| formula | space group | case | measured | functional | remark | result |
|---|---|---|---|---|---|---|
| RePtS2Se2 | Cm | on the lattice of TaPtS2Se2 | - | BEEF-vdW | - | mean density of states in a window of roughly ±0.2 eV centred on E_F 0.684 states/eV per atom |
| Zr2HfPdSi4 | Pm | +3.6% uniaxial strain along [100], other dimensions held | - | r2SCAN | - | mean density of states in a window of roughly ±0.2 eV centred on E_F 0.501 states/eV per atom; strain energy E_s 14.89 meV per atom; uniaxial normal stress (compression negative) 7.229 GPa |
| cubic BaAlBr6 (barium aluminum bromide) | Fm-3m | at p = 1.5 GPa | - | PBEsol | - | mean density of states in a window of roughly ±0.2 eV centred on E_F 1.163 states/eV per atom |
| tetragonal Sn6Si3C | I-4m2 | at p = 2 GPa | - | SG4 | doubtful | mean density of states in a window of roughly ±0.2 eV centred on E_F 0.201 states/eV per atom |
| Mg2ScTiIr2Zn2 | P-4m2 | on the lattice of Mg2TiVIr2Zn2 | - | r2SCAN | - | mean density of states in a window of roughly ±0.2 eV centred on E_F 0.562 states/eV per atom; Voigt–Reuss–Hill shear modulus 62.50 GPa; aggregate Young's modulus Y (VRH) 167.5 GPa; elastic constant C11 290.7 GPa; elastic constant C12 79.49 GPa; elastic constant C13 154.6 GPa |
| rhombohedral intermetallic Co2Pd2Ni3 | R3m | - | - | BEEF-vdW | - | mean density of states in a window of roughly ±0.2 eV centred on E_F 1.269 states/eV per atom; spin polarization ratio near the Fermi energy -70.00 %; highest spin magnetic moment among all atomic sites 1.825 μ_B |
| cubic intermetallic Ni2CuSn | Fm-3m | -1% isotropic strain within the (111) plane | - | LDA | - | mean density of states in a window of roughly ±0.2 eV centred on E_F 0.498 states/eV per atom; average electron speed at the Fermi level 6.630 10⁵ m/s; strain energy E_s 2.775 meV per atom; mean in-plane stress σ_∥ (positive = tensile) -3.564 GPa |
| orthorhombic LaFeO3 (lanthanum iron oxide) | Imma | -0.8% isotropic strain within the (001) plane | unstrained LaFeO3 (Pnma): ordered moment 4.65 μB (for Fe, 43 K, neutron powder diffraction) | r2SCAN | - | mean density of states in a window of roughly ±0.2 eV centred on E_F 0.198 states/eV per atom; spin polarization ratio near the Fermi energy -18.55 %; highest spin magnetic moment among all atomic sites 4.010 μ_B; strain energy E_s 1.463 meV per atom; mean in-plane stress σ_∥ (positive = tensile) -2.238 GPa |